double perovskite NaLa2RuO6: theory against experiment

### Volume
| source | value | notes |
|---|---|---|
| DFT-PBE | 13.68 Å³/atom | calculated |
| DFT-r2SCAN | 13.32 Å³/atom | calculated |
| r2SCAN+rVV10 | 13.15 Å³/atom | calculated |
| experiment | 13.24 Å³/atom | diffraction |